crystal  space group  case  method  theoretical band gap [eV]  observed
Zr3SSe5  P3m1  -  rev-vdW-DF2  0.20  -
CdZn4S5  P3m1  biaxially strained by +2% in the (0001) plane, cell otherwise fixed  DFT (r2SCAN)  1.96  CdZn4S5 (alloy, F-43m): band gap 3.25 eV (film, 190 nm, optical absorption)
Ta2W2Se5Te3  P3m1  -2.25% biaxial strain parallel to (0001)  PBE+SOC  0.00  -
Ga6PAs5  P3m1  -  DFT (PBE)  0.33  -
GeSiO4  P-3m1  -  HSE06@PBE  5.62  -
Mg3ZnS4  Cmmm  -  LDA+U  1.06  -
Bi2Sc4SeTe8  Cm  -  r2SCAN+D3(BJ)  0.85  -
Sb4S3Se3  -  nanosheet, both in-plane lattice constants changed by -1%  DFT (PBE)  1.04  -